DFT results

According to r²SCAN+rVV10, Fm-3m LiF(100) on Fm-3m Ar(100) has a work of separation of 0.0804 J/m², a shortest distance across of 3.63 Å and an interface dipole of -0.0778 eV.

According to r²SCAN+rVV10, TeO3 [R32] has a shear modulus of 118 GPa and a Young's modulus of 279 GPa.

At the r²SCAN+rVV10 level, ZnGeP2 (110) on a GaP (110) substrate shows a work of separation of 2.04 J/m², a shortest distance across of 2.33 Å and an interface dipole of 0.0729 eV.

According to r²SCAN+rVV10 with HSE06 band edges, Al (100) on a SrS (100) substrate (remark: this method failed a lab check: a barrier's change between two metals on one substrate) has an electron barrier of 1.14 eV and a hole barrier of 2.28 eV.

According to r²SCAN+rVV10, P63mc MgTe(10-10) on P-3m1 MgAl2C2(0001) has a work of separation of 0.657 J/m², a shortest distance across of 2.25 Å and an interface dipole of 1.42 eV.

At the r²SCAN+rVV10 with HSE06 band edges level, GeS (100) on an InGaZnO4 (11-20) substrate shows a valence offset (film less substrate) of 2.03 eV and a conduction offset (film less substrate) of 0.731 eV.

According to r²SCAN+rVV10 with HSE06 band edges, Li2Se (110) on a Bi12GeO20 (110) substrate has a valence offset (film less substrate) of 0.940 eV and a conduction offset (film less substrate) of 1.25 eV.

According to r²SCAN+rVV10, TiAlN2 (001) [rock salt (100)] on a hexagonal La (0001) substrate has a work of separation of 1.60 J/m², a shortest distance across of 2.78 Å and a contact potential of -1.73 eV.

According to r²SCAN+rVV10 with HSE06 band edges, GdScO3 (001) on a Ge (110) substrate (remark: 4f levels left out) has a valence offset (film less substrate) of -3.36 eV and a conduction offset (film less substrate) of 2.25 eV.

According to r²SCAN+rVV10, Cmmm Nb5B6(010) on Im-3m Mo(100) has a work of separation of 7.45 J/m², a shortest distance across of 2.55 Å and a contact potential of 0.362 eV.

According to r²SCAN+rVV10, Fm-3m Co(110) on R-3m B6P(10-11) has a shortest distance across of 2.01 Å and an interface dipole of -0.616 eV.

According to DFT (r2SCAN), a Pt3Mg electrode on a-ZrO2 (remark: a learned potential made the glass; this method failed a lab check: effective work function on HfO₂) has an effective work function of 4.64 eV.

At the r²SCAN+rVV10 level, Co2FeAl (110) on a SnO2 (100) substrate (remark: this method failed a lab check: work of separation) shows a work of separation of 2.42 J/m².

Experimentally, Ga5Mn2 (P4/mbm) has a volume of 15.19 Å³/atom (293 K, diffraction). According to DFT (r2SCAN), Ga5Mn2 [P4/mbm] has a volume of 14.8 Å³ per atom.

At the r²SCAN+rVV10 level, the Cd (0001)–ML HfS2 interface shows a unrelaxed work of separation of 0.481 J/m², a spacing of 3.03 Å, a work function of the contact of 4.05 eV and a change of vacuum level on adding the sheet of 1.00 eV.

At the HSE06 + SOC level, GaAs/MgS on GaAs(110) (remark: this method failed a lab check: barrier for electrons) shows an electron barrier from the first layer into the second of 0.534 eV.

At the r²SCAN+rVV10 with HSE06 band edges level, NiSb (10-11) on a cubic ZnS (110) substrate (remark: this method failed a lab check: a barrier's change between two metals on one substrate) shows an electron barrier of 1.42 eV and a hole barrier of 1.98 eV.

According to r²SCAN+rVV10, I4/mmm TiAl3(001) on Pm-3m BaSnO3(100) has a shortest distance across of 1.77 Å and an interface dipole of 0.676 eV.

According to r²SCAN+rVV10 with HSE06 band edges, PbF2 (110) on a Ge (110) substrate, fit 2 has a valence offset (film less substrate) of -3.72 eV and a conduction offset (film less substrate) of 1.04 eV.

At the r²SCAN+rVV10 with HSE06 band edges level, ZrTe3 (001) on a SrMg2Sb2 (0001) substrate (remark: this method failed a lab check: a barrier's change between two metals on one substrate) shows an electron barrier of 1.44 eV and a hole barrier of -0.140 eV.

At the r²SCAN+rVV10 level, As2S3 (010) on a MnF2 (100) substrate shows a work of separation of 0.276 J/m², a shortest distance across of 2.80 Å and an interface dipole of -0.504 eV.

At the DFT (r2SCAN) level, the (111) surface of TlS [Fm-3m] shows a work function of 4.03 eV.

At the r²SCAN+rVV10 with HSE06 band edges level, PtSn (10-10) on a LiF (100) substrate (remark: this method failed a lab check: a barrier's change between two metals on one substrate) shows an electron barrier of 5.95 eV and a hole barrier of 5.90 eV.

At the r²SCAN+rVV10 with HSE06 band edges level, Fm-3m MgO(100) on F-43m TiCoSb(110), fit 2 shows a valence offset (film less substrate) of -3.29 eV and a conduction offset (film less substrate) of 2.01 eV.